First-principles data

With HSE, we obtain for Mo2MnS2Se4 (space group P3m1) (remark: not the ground state) a total magnetic moment per atom of 0.3 μB per atom.
With GGA-PBEsol, we obtain for intermetallic ScZrCoZn (space group P4mm) a total magnetic moment per atom of 0.1 μB per atom.
With DFT-LDA, we obtain for ordered MoIn0.5Ga0.5O4 (space group Imm2) a total magnetic moment per atom of 0.1 μB per atom.
Calculations on cobalt nitride (Co3N) (space group P6322) with rMGGAC yield a total magnetic moment per atom of 1.0 μB per atom.
With GGA-PBEsol, we obtain for half-Heusler DyPdBi (remark: not the ground state) a total magnetic moment per atom of 1.6 μB per atom.
Calculations on iron silicide (Fe2Si) (space group P-3m1) (ε_biax = +0.5% in the (0001) plane) with HISS yield a total magnetic moment per atom of 1.7 μB per atom.
Calculations on Mn2OsSi (space group Pmmm) (+1.2% biaxial strain in the (100) plane) with PBEsol+SOC (remark: doubtful) yield a total magnetic moment per atom of 0.5 μB per atom.
With rVV10, we obtain for manganese vanadium sulfide (MnV2S6) (space group C2/m) a total magnetic moment per atom of 0.1 μB per atom.
With HSE, we obtain for RhNiCu2 (space group Pmm2) a total magnetic moment per atom of 0.5 μB per atom.
With vdW-DF-cx, we obtain for Y2MnRe3Al4C2 (space group Fmmm) a total magnetic moment per atom of 0.1 μB per atom.
With r²SCAN+rVV10, we obtain for 1T-CrTe2 (space group P-3m1) a total magnetic moment per atom of 0.9 μB per atom. Experimentally, it has a saturation moment per atom of 0.5667 μB.
Calculations on intermetallic TiFe2Cr (space group P4/mmm) with MS0 (remark: doubtful) yield a total magnetic moment per atom of 0.5 μB per atom.
With TASK, we obtain for Ti2V3S4Se6 (space group P3m1) (on the lattice of Ti2Sn3S4Se6) a total magnetic moment per atom of 0.2 μB per atom.
With DFT-LDA, we obtain for rhombohedral V2O3 a total magnetic moment per atom of 0.4 μB per atom.
With GGA-PBEsol, we obtain for Ti4MoCu3 (space group P4/mmm) (remark: doubtful) a total magnetic moment per atom of 0.2 μB per atom.
With r²SCAN+rVV10, we obtain for Nb3CoMo4 (space group P4/mmm) a total magnetic moment per atom of 0.3 μB per atom.